silica (C2/c), ε_[001] = -0.8%, uniaxial by DFT-PBEsol -> mean atomic volume 14.9 Å3/atom [expt.: unstrained SiO2 (C2/c): volume 17.22 Å³/atom (diffraction)]
zinc-blende ZnS (F-43m), ε_[111] = +0.75%, uniaxial by MACE-MPA-0 (machine-learned potential) -> mean atomic volume 20.3 Å3/atom [expt.: unstrained ZnS (F-43m): volume 19.09 Å³/atom (diffraction)]
ZrTa2W2C5 (zirconium tantalum tungsten carbide) (Imm2) by DFT (r2SCAN) -> mean atomic volume 11.1 Å3/atom
Hf3SiNb2N6 (P-3m1) by DFT-PBEsol -> mean atomic volume 10.6 Å3/atom
Ni2AsBr (P-4m2), ε_[100] = +3.6%, uniaxial by DFT (r2SCAN) -> mean atomic volume 18.9 Å3/atom
fluorite-type CuAl2, relaxed from I4/mmm by DFT (LDA) -> mean atomic volume 15.3 Å3/atom [expt.: CuAl2 (I4/mcm): volume 14.96 Å³/atom (diffraction)]
intermetallic Fe2Co2PtNi3 (Pmm2) by EAM (force field) -> mean atomic volume 11.4 Å3/atom
cubic NbCaO3 by DFT-PBEsol -> mean atomic volume 12.6 Å3/atom
SiC (Cm) by MEAM (force field) -> mean atomic volume 10.3 Å3/atom [expt.: SiC (R3m): volume 10.33 Å³/atom (diffraction)]
SrZnF4 (P4/mmm) by DFT-PBE -> mean atomic volume 13.8 Å3/atom [expt.: SrZnF4 (I41/a): volume 14.42 Å³/atom (diffraction)]
ordered Cd0.75Hg0.25Te (P-43m), (001) biaxial strain, ε = -1% by DFT (LDA) -> mean atomic volume 33.0 Å3/atom
RuIrSi4 (ruthenium iridium silicide) (R-3m) by MACE-MPA-0 (machine-learned potential) (remark: doubtful: it relaxed to a cell whose proportions differ from the given one's by over 8%) -> mean atomic volume 15.5 Å3/atom
zinc-blende InP (F-43m) by SCAN -> mean atomic volume 25.5 Å3/atom [expt.: volume 25.03 Å³/atom (diffraction)]
AlBN2 (P3m1), -1.2% biaxial strain in the (0001) plane by DFT-PBEsol -> mean atomic volume 8.0 Å3/atom
SrNdV2O5 (strontium neodymium vanadium oxide) (P4/mmm) by PET-OMat-S (machine-learned potential) -> mean atomic volume 13.3 Å3/atom
RuNi7Si4 (ruthenium nickel silicide) (P-3m1), 5 GPa by GFN1-xTB (tight binding) -> mean atomic volume 12.0 Å3/atom
alpha-aluminium fluoride (R-3c) by SevenNet-l3i5 (machine-learned potential) -> mean atomic volume 11.5 Å3/atom [expt.: volume 10.92 Å³/atom (diffraction)]
TiGaCl6 (titanium gallium chloride) (R3) by rVV10 -> mean atomic volume 23.9 Å3/atom
ordered Sc0.75Ga0.25N (C2/m), 6 GPa by DFT (r2SCAN) -> mean atomic volume 10.7 Å3/atom
zirconium nitride (P63/mmc), ε_[0001] = -0.5%, uniaxial by AM05 -> mean atomic volume 11.7 Å3/atom [expt.: unstrained ZrN (Fm-3m): volume 11.99 Å³/atom (diffraction)]
lithium indium oxide (R-3m), ε_[0001] = -0.75%, uniaxial by DFT-PBEsol -> mean atomic volume 10.8 Å3/atom
fluorite zirconium dioxide, 2 GPa by SevenNet-0 (machine-learned potential) -> mean atomic volume 11.3 Å3/atom [expt.: ZrO2 (Fm-3m) at ambient pressure: volume 10.99 Å³/atom (diffraction)]
InAlSb2 (Cm), +2% uniaxial strain along [010] by MACE-MPA-0 (machine-learned potential) -> mean atomic volume 26.4 Å3/atom
ScCu3Se3 (scandium copper selenide) (R-3), (0001) biaxial strain, ε = +3% by PET-OMAD-S (machine-learned potential) -> mean atomic volume 18.5 Å3/atom